First-principles data

compound  space group  case  method  result  expt.
Ag2ZnPbTe4  I-42m  -  SevenNet-l3i5 (machine-learned potential)  lowest Γ-point phonon frequency excluding acoustic modes (imaginary reported as negative) 19.96 cm⁻¹  -
cubic sodium antimonide  -  +0.5% strain applied along the [001] axis  GGA-PBEsol  volume per atom 26 A^3/atom  unstrained Na3Sb (P63/mmc): volume = 29.48 Å³/atom (diffraction)
CsCl-type PdCu  -  -  r²SCAN  K0 174 GPa  -
Mo2P3  P-6m2  -  optPBE-vdW  formation energy -0.5 eV atom⁻¹  -